DFT results

1. SnBrI (Pnma), +1.5% biaxial strain in the (001) plane: DD-PBE0 calculated band gap 3.1 eV
2. YbAs (Fm-3m): DFT-HSE06 N(E) within ~0.2 eV of EF 0.975 states/eV per atom, average vF 4.968 10⁵ m/s
3. Nb₂Mo₂CN (P3m1): MACE-MPA-0 (machine-learned potential) volume 13 Å3/atom
4. Hf3CoNi2Si3 (P3m1): MS-B86bl calculated band gap 0.0 eV
5. Y3Pd2In3 (P-62m), -2.4% biaxial strain in the (0001) plane: DFT-PBEsol (remark: doubtful) N(E) within ~0.2 eV of EF 0.686 states/eV per atom, E_strain 9.317 meV per atom
6. C₂₀H₈Cl₂Mn₂O₈S₂ (P1̄): r2SCAN+rVV10 lattice constant a 8.087 Å, lattice constant b 8.724 Å, ρ_calc 1.921 g/cm3, average nearest-neighbor distance ⟨dNN⟩ 1.233 Å [lab value: a = 8.247, b = 8.872, c = 9.558 Å (single crystal, 133 K, single-crystal X-ray diffraction, on the paper's own axes)]
7. MnPtHf (I4mm): DFT-HSE06 N(E) within ~0.4 eV of EF 0.462 states/eV per atom, max. atomic spin moment ms 4.213 μ_B
8. PdRbCsSe₂ (C2/m), C2/m order with 43% unlike pairs: DFT-r2SCAN volume 31 Å3/atom
9. AgCuY₂Se₄ (Pm), -1.2% biaxial strain in the (001) plane: DFT-r2SCAN directionally averaged hole effective mass (harmonic mean) 0.492 m₀, E_strain 2.449 meV per atom, mean in-plane normal stress in the tension-positive convention -1.293 GPa
10. NbSi4C5 (R3m): DFT-PBEsol volume 11 Å3/atom
11. Ir3Co (I4/mmm), +1% uniaxial strain along [001]: DFT-r2SCAN net magnetization 0.7 Bohr magnetons per atom
12. Ag₂Sc₃ (I4/mmm): DFT-HSE06 compression modulus 73 GPa
13. RuLaBa₂O₆ (R3̄), +3% uniaxial strain along [0001]: DFT-HSE06 max. atomic spin moment ms 2.197 μ_B, E_strain 3.626 meV per atom, uniaxial stress (+ tensile, − compressive) 2.311 GPa [lab value: unstrained RuLaBa2O6 (P-1): ordered moment 1.96 μB (powder, for Ru, neutron diffraction)]
14. Pt2CoNiAl6 (Pm), +3% biaxial strain in the (001) plane: DFT-r2SCAN distance from platinum to the furthest atom in its first coordination sphere 2.979 Å, out-of-plane strain ε⊥ for the (001) orientation -2.115 %
15. AgCuSbO₃ (Pc), on the lattice of CuAgBiO3: DFT-PBEsol (remark: doubtful) directionally averaged hole effective mass (harmonic mean) 1.837 m₀
16. AuAgCa₂As₂ (Pmma): DFT-r2SCAN ρ_calc 6.604 g/cm3, average nearest-neighbor distance ⟨dNN⟩ 2.780 Å
17. Al₅Pt₂Ti (I4/mmm), +2.4% uniaxial strain along [100]: DFT-PBEsol calculated band gap 0.0 eV
18. rhombohedral perovskite AlBiO₃, +2% biaxial strain in the (10-10) plane, other dimensions held: DFT-r2SCAN (remark: doubtful) directionally averaged hole effective mass (harmonic mean) 9.271 m₀
19. Al₂HgPo₄ (I4̄), +2% biaxial strain in the (001) plane: DFT-r2SCAN volume 36 Å3/atom
20. Fe₂CaC₂ (I4/mmm): PBEsol+DMFT max. long-lived d moment (PM state) 0.177 μ_B, largest instantaneous d-electron local moment 1.686 μ_B, mass enhancement m*/m 1.278
21. LiSr2AgP2 (Pmma): MS2 (remark: doubtful: it includes the strain energy of another functional's geometry) relative energy E_rel (reference: P6̄m2 ordering) -1.181 meV per atom
22. ScPrSb (I4/mmm): DFT-r2SCAN net magnetization 1.3 Bohr magnetons per atom
23. Sc2Hg3Sb4 (P-43m), +2.4% uniaxial strain along [110]: DFT-PBEsol (remark: doubtful: the gap is so narrow that the bands may be inverted) directionally averaged hole effective mass (harmonic mean) 0.108 m₀
24. LiSb₃O₄Br₂ (Amm2): DFT-PBEsol formation energy -1.4 eV atom⁻¹
25. Ru₄MoGe₃ (I4/mmm): PBEsol+SOC net magnetization 0.2 Bohr magnetons per atom
26. UAsTe (P4/nmm): PET-OMat-S (machine-learned potential) volume 25 Å3/atom [lab value: volume 25.36 Å³/atom (diffraction)]
27. In2NbSbO8 (P2): DFT-HSE06 calculated band gap 4.2 eV
28. C₂H₈FN₄O₄P (Cc), at 1.5 GPa: r2SCAN+D3(BJ) lowest optical phonon frequency at Γ (imaginary shown as negative) 33.49 cm-1
29. MgSr₂H₆ (P3̄m1): DFT-r2SCAN Voigt–Reuss–Hill shear modulus 39.53 GPa, polycrystalline Young's modulus (Hill) 92.71 GPa, C11 100.9 GPa, C12 15.12 GPa, C13 24.73 GPa
30. Al₂PdPt₃Y₂ (P3m1): vdW-DF2 N(E) within ~0.2 eV of EF 0.509 states/eV per atom
31. K₃TeF (Pm3̄m): SCAN directionally averaged hole effective mass (harmonic mean) 0.751 m₀
32. SbTeSe3 (P21/m), at 6 GPa: OFR2 volume 24 Å3/atom